DFT results

Nd2Co2Al (Immm)
functional: DFT (r2SCAN)
EFG tensor eigenvalue Vzz for Co: -3.29 ×10²¹ V/m²
EFG asymmetry parameter η at the Co site: 0.50
absolute value of eQV_zz/h at the cobalt nucleus: 33.4 MHz
highest zero-field quadrupole resonance frequency of the Co nuclei: 6.98 MHz
EFG tensor eigenvalue Vzz for Al: 2.03 ×10²¹ V/m²
EFG asymmetry parameter η at the Al site: 0.60

Rb₂PbZrSe₄ (P2/m)
functional: r2SCAN+rVV10 shifted to the HSE06 gap
refractive index in the long-wavelength limit: 2.74
optical dielectric constant: 7.50
real refractive index (589 nm): 3.43
birefringence in the long-wavelength limit: 0.532
Δn at 589 nm: 1.503
E_onset (direct absorption, α = 1/μm): 1.82 eV

Ra₂Cr₂Ti₄O₁₃ (C2/m)
functional: r2SCAN+U
magnetization M: 0.00 μB per atom

LaVSi₃ (P6₃/mmc)
functional: DFT (r2SCAN)
mean atomic volume: 18.3 A^3/atom

C₁₂H₈Cl₂MnN₄ (P2₁/c)
functional: r2SCAN+rVV10
44 component of the elastic stiffness tensor in Voigt notation: 7.7 GPa
55 component of the elastic stiffness tensor in Voigt notation: 3.8 GPa
66 component of the elastic stiffness tensor in Voigt notation: 2.0 GPa
15 component of the elastic stiffness tensor in Voigt notation: -0.3 GPa
25 component of the elastic stiffness tensor in Voigt notation: -1.5 GPa
35 component of the elastic stiffness tensor in Voigt notation: 3.3 GPa

Nb₃Se₄ (C2/m)
functional: DFT (r2SCAN)
mean atomic volume: 20.5 A^3/atom
experimental value: Nb3Se4 (P63/m): volume = 21.48 Å³/atom (diffraction)

NbTe₃ (Cmcm)
functional: r2SCAN+rVV10
unscreened Drude plasma frequency ħω_p: 3.78 eV
minimum unscreened plasma energy over polarizations: 1.47 eV
lowest plasmon frequency: 18.11 eV
solar absorptance of an opaque sample: 54 %
T_vis of a 10 nm film: 32 %
width of the hyperbolic region: 0.00 eV

ScRhIrGa (Pmmm)
functional: DFT (r2SCAN)
spectral reflectance R(λ) at 450 nm: 52 %
spectral reflectance R(λ) at 550 nm: 51 %
spectral reflectance R(λ) at 633 nm: 48 %
spectral reflectance R(λ) at 650 nm: 49 %

C₂₈H₂₈N₂Ni₂O₁₄ (P1̄)
functional: r2SCAN+rVV10
average partial charge on nitrogen by Bader partitioning: -1.32 e
average partial charge on hydrogen by Bader partitioning: 0.24 e
average partial charge on nickel by Bader partitioning: 1.37 e
average partial charge on carbon by Bader partitioning: 0.38 e
average partial charge on oxygen by Bader partitioning: -1.25 e

Zr₉Mo₄P (P6₃/mmc)
functional: DFT (r2SCAN)
number of electrons in occupied 4d states per Zr atom: 3.0
centroid of the occupied Zr 4d PDOS (EF = 0): -1.65 eV
number of electrons in occupied 4d states per Mo atom: 5.3
centroid of the occupied Mo 4d PDOS (EF = 0): -2.08 eV
number of electrons in occupied 3p states per P atom: 3.9
centroid of the occupied P 3p PDOS (EF = 0): -4.17 eV

CsLiVCl₆ (P312)
functional: r2SCAN+U+rVV10
effective mass of holes in the a–b plane: 10 m0
hole effective mass along the c axis: 21 m0

RbAuO2 (Cmcm)
functional: DFT (r2SCAN)
bulk-to-shear modulus ratio: 2.28
longitudinal wave speed cL: 2.92 km s⁻¹
transverse wave speed cT: 1.54 km s⁻¹
mean sound speed: 1.72 km s⁻¹
TD: 183 K
amorphous limit of the lattice thermal conductivity: 0.43 W/m-K

Gd2MgTiO6 (P21/c)
functional: r2SCAN shifted to the HSE06 gap
RI at 589 nm (18° from the c axis): 2.11
refractive index along the b axis at 589 nm: 2.15
principal refractive index at 589 nm (16° from a): 2.15

Na₂YF₆ (P6̄2m)
functional: DFT (r2SCAN)
enthalpy of formation: -3.27 eV/atom

ZrTi₂Fe (P4/mmm)
functional: DFT (r2SCAN)
unscreened Drude plasma frequency ħω_p: 4.35 eV
minimum unscreened plasma energy over polarizations: 3.51 eV
lowest plasmon frequency: 9.60 eV
plasmonic quality factor −ε1/ε2 at 633 nm: 0.04
solar absorptance of an opaque sample: 39 %
T_vis of a 10 nm film: 20 %

Pd₇Bi₃ (C2/m)
functional: DFT (r2SCAN)
absorption cross section per particle volume (C_abs/V) for a small sphere immersed in water, 400 to 700 nm: 15 μm²/μm³
absorption cross section per particle volume (C_abs/V) for a small sphere immersed in water, 700 to 1350 nm: 4.4 μm²/μm³

K₂Ni₂HfSe₄ (P1̄)
functional: DFT (r2SCAN)
electron effective mass along [100]: 0.23 m0
electron effective mass in a direction tilted 9 degrees from the c axis: 0.77 m0
effective mass of electrons (9° from the normal to the a–c plane): 4.5 m0

C₂₈H₂₄CoN₁₈ (P1̄)
functional: r2SCAN+rVV10
shear modulus: 5.7 GPa
tensile modulus: 15.4 GPa
ν: 0.35
density: 1.60 g cm⁻³
bulk modulus of elasticity: 15.1 GPa
elastic anisotropy (universal index): 6.5

Sc8SbTe3 (Pm)
functional: DFT (r2SCAN)
46 component of the elastic stiffness tensor in Voigt notation: 0.1 GPa

Mg3Ru5P4 (Pm), 99Ru Mössbauer spectrum
functional: DFT (r2SCAN)
mean isomer shift δ with respect to metallic ruthenium: -0.43 mm/s

Li₄SrCu₃F₁₂ (Im3̄)
functional: DFT (r2SCAN)
enthalpy of formation: -2.75 eV/atom

Zr₅Ni₄P₄ (I4/m)
functional: DFT (r2SCAN)
K0: 176 GPa

Sr₈In₂Al (Immm)
functional: DFT (r2SCAN)
ρλ figure of merit along the worst transport axis: 102 ×10⁻¹⁶ Ω m²

Pd₆ZnAs (P4/mmm)
functional: DFT (r2SCAN)
Bader volume averaged over Pd sites: 15.3 Å³
Bader volume averaged over Zn sites: 11.3 Å³
Bader volume averaged over As sites: 15.0 Å³

Zr₂NiPt (P2₁/m)
functional: DFT (r2SCAN)
11 component of the elastic stiffness tensor in Voigt notation: 230 GPa
12 component of the elastic stiffness tensor in Voigt notation: 134 GPa
13 component of the elastic stiffness tensor in Voigt notation: 125 GPa
22 component of the elastic stiffness tensor in Voigt notation: 234 GPa
23 component of the elastic stiffness tensor in Voigt notation: 149 GPa
33 component of the elastic stiffness tensor in Voigt notation: 191 GPa

Ba₂Sr₃Sb₄ (P2₁/c)
functional: r2SCAN+rVV10
number of electrons in occupied 5p states per Ba atom: 6.0
DOS-weighted average of E − E_VBM over occupied Ba 5p states: -13.53 eV
number of electrons in occupied 5s states per Sb atom: 1.8
DOS-weighted average of E − E_VBM over occupied Sb 5s states: -8.29 eV
number of electrons in occupied 5p states per Sb atom: 4.7
DOS-weighted average of E − E_VBM over occupied Sb 5p states: -1.45 eV

La₂PtIn₃ (P6₃/mmc)
functional: DFT (r2SCAN)
K0: 78 GPa

HfSnF₆ (P2/c)
functional: r2SCAN+rVV10
conduction-band effective mass: 1.20 m0

SmBiNi₂O₆ (R3)
functional: r2SCAN+U
conduction-band effective mass: 0.54 m0

YbHfRh₂ (P4/mmm)
functional: DFT (r2SCAN)
unscreened Drude plasma frequency ħω_p: 3.94 eV
minimum unscreened plasma energy over polarizations: 3.73 eV
lowest plasmon frequency: 11.94 eV
plasmonic quality factor −ε1/ε2 at 633 nm: 0.26
solar absorptance of an opaque sample: 41 %
T_vis of a 10 nm film: 36 %

BaAu₂GeSe₂S₂ (C2)
functional: r2SCAN+rVV10
mean atomic volume: 26.1 A^3/atom

C₁₃H₇Cl₂N₂O₂ (P1̄)
functional: hybrid DFT (HSE06)
calculated minimum vertical gap between the valence and conduction bands: 2.16 eV